Calculated properties

1. orthorhombic V3LiNaO7 [Fmmm]: r²SCAN highest spin magnetic moment among all atomic sites 0.940 Bohr magnetons
2. orthorhombic PtU [Cmcm], +3.6% (001) biaxial strain, out-of-plane dimension fixed: PBEsol (remark: doubtful: a label or description may not fit the structure that was computed) highest spin magnetic moment among all atomic sites 1.061 Bohr magnetons
3. AgP2VS6 [P2/c]: HSE06+D3(BJ) highest spin magnetic moment among all atomic sites 1.883 Bohr magnetons
4. HfNb2Cr2N5 [Imm2]: HSE12 highest spin magnetic moment among all atomic sites 2.841 Bohr magnetons
5. tetragonal HgMn4O5 [I4/m], fixed Cd4HgO5 cell: HSE06 highest spin magnetic moment among all atomic sites 4.434 Bohr magnetons
6. orthorhombic VZrMo2Se8 [Pmm2]: HSE12s highest spin magnetic moment among all atomic sites 1.715 Bohr magnetons
7. WMn4Al [F-43m]: vdW-DF-cx (remark: doubtful) highest spin magnetic moment among all atomic sites 0.285 Bohr magnetons
8. orthorhombic CrBrI2 [Ama2]: LDA (remark: not the ground state) highest spin magnetic moment among all atomic sites 3.319 Bohr magnetons
9. orthorhombic CuK2C2O6 [Fdd2], under 3 GPa pressure: r²SCAN highest spin magnetic moment among all atomic sites 0.667 Bohr magnetons
10. WCoPt2 [I4/mmm], spins alternating (110) planes: PBEsol highest spin magnetic moment among all atomic sites 0.625 Bohr magnetons, total energy with respect to the ferromagnetically initialised solution 0.84 meV per Co atom
11. hexagonal Zn3FeZr2 [P63/mmc]: PBEsol (remark: doubtful) highest spin magnetic moment among all atomic sites 1.545 Bohr magnetons
12. hexagonal Mn3S2Se [P63mc]: HSE06 highest spin magnetic moment among all atomic sites 4.553 Bohr magnetons
13. tetragonal cobalt oxyfluoride [P41212], ↑↑↓↓ spin order: LDA highest spin magnetic moment among all atomic sites 0.931 Bohr magnetons, near-Fermi-level density of states (DOS, window half-width ≈ 0.4 eV) 0.803 states/eV per atom
14. rhombohedral CoFeLa2O6 [R-3], uniaxially strained by -0.75% along [0001]: HSE06 highest spin magnetic moment among all atomic sites 4.128 Bohr magnetons
15. rhombohedral erbium oxyfluoride, (0001) in-plane biaxial strain of -1%: PBEsol highest spin magnetic moment among all atomic sites 2.869 Bohr magnetons, strain energy 2.236 meV per atom, mean in-plane stress σ∥ (positive = tensile) -2.516 GPa
16. monoclinic CrBiCl6 [C2], uud state: LDA highest spin magnetic moment among all atomic sites 2.729 Bohr magnetons, energy relative to the ferromagnetically initialized state -2.501 meV per Cr atom
17. monoclinic V3SrO8 [P21/m]: HSE06 highest spin magnetic moment among all atomic sites 0.980 Bohr magnetons
18. alpha-oxygen (O), uniaxially strained by +1% along [010]: r²SCAN+D3(BJ) highest spin magnetic moment among all atomic sites 0.659 Bohr magnetons, strain energy 0.031 meV per atom, longitudinal stress in uniaxial tension (+) or compression (−) 0.054 GPa
19. orthorhombic CrFCl2 [Immm]: DD-r²SCANH highest spin magnetic moment among all atomic sites 2.949 Bohr magnetons
20. RbMnBi [P4/nmm]: BEEF-vdW highest spin magnetic moment among all atomic sites 4.097 Bohr magnetons [experiment: ordered moment 4.24 μB (for Mn, at 4.2 K, by neutron diffraction, on a powder)]
21. cubic TiCoF6 [Fm-3m]: HSE06 highest spin magnetic moment among all atomic sites 2.792 Bohr magnetons
22. alpha-MnMoO4-type CrVO4 [C2/m], at 1.5 GPa: EV93 highest spin magnetic moment among all atomic sites 2.725 Bohr magnetons [experiment: CrVO4 (Cmcm) at ambient pressure: ordered moment 2.1 μB (powder, for Cr, 4.2 K, low-resolution neutron diffraction)]
23. monoclinic Co3BSbO7 [Cm]: r²SCAN highest spin magnetic moment among all atomic sites 2.680 Bohr magnetons
24. orthorhombic GaU [Cmmm], input structure: Cmmm, No. 65: LDA (VWN) (remark: doubtful) highest spin magnetic moment among all atomic sites 0.001 Bohr magnetons